With PBEsol, we obtain for a S dopant on a Cl site in cubic Cs4ZnCl6 (cesium zinc chloride) (space group Im-3m, no. 229) (1 out of 18) a calculated widest gap near the Fermi level of 3.042 eV and a calculated gap between filled and empty levels of 0.000 eV. Calculations on a neutral O interstitial in LaAlO3 (space group Imma) (40-atom cell, from the pure elements) with PBEsol yield a formation energy of 2.4 eV. With PBEsol, we obtain for Ga2Cu (space group Fm-3m) a density of states within about 0.2 eV of the Fermi level of 0.307 states/eV per atom and a mean Fermi velocity of 12.48 10⁵ m/s. With PBE, we obtain for the (111) face of gray tin (Sn) (H-terminated 11.3 Å slab) a calculated smallest direct gap of 0.181 eV. In experiments on bulk Sn (Fd-3m), the band gap is 0 eV (at an unstated temperature). Calculations on a neutral Ga vacancy defect (site 3 of 5) in monoclinic In3Ga5Sb8 (indium gallium antimonide) (space group Pm, no. 6) (supercell size: 32 atoms, reference: pure elements) with r2SCAN (remark: doubtful: it includes the strain energy of another functional's geometry) yield a formation energy of 2.6 eV. With EAM (force field), we obtain for monoclinic intermetallic Au2Cu5 (space group C2/m, no. 12) (remark: doubtful: it relaxed to a cell whose proportions differ from the given one's by over 8%) a lowest optical phonon at the zone centre (negative if imaginary) of 66.44 cm⁻¹. Calculations on fluorite-type SrF2 with LDA yield a volume of 15 Å³/atom. Experiment gives it a volume of 16.26 Å³/atom (diffraction). With PBEsol, we obtain for a neutral Co-on-Ta antisite defect in tetragonal intermetallic TaIrCo2 (space group P4/mmm, no. 123) (supercell of 32 atoms) a mean outward shift of the defect site's first shell of neighbours of -0.049 Å and a largest shift of a host atom of 0.062 Å. With optB88-vdW, we obtain for the (11-20) surface of Sc3InN4 (space group R-3m) (6.5 Å film) an ionization potential of 4.4 eV. With PBEsol, we obtain for a monoclinic intermetallic NiAgCu2(010) slab (space group P21/m, no. 11) (5.3 Å thick film) a mean distance to the nearest neighbour of 2.435 Å, a distance between the film's outermost nuclei of 4.333 Å and a shortest distance between two atoms of 2.349 Å. With r2SCAN+D3(BJ)-ATM+SOC, we obtain for PtTe2 (space group P-3m1) a density of states within about 0.4 eV of the Fermi level of 0.390 states/eV per atom. With LDA, we obtain for a (010) film of CoFe (about 10 Å thick ({110} on the underlying cubic axes), with Mn for the outermost Fe) a calculated band gap of 0.0 eV.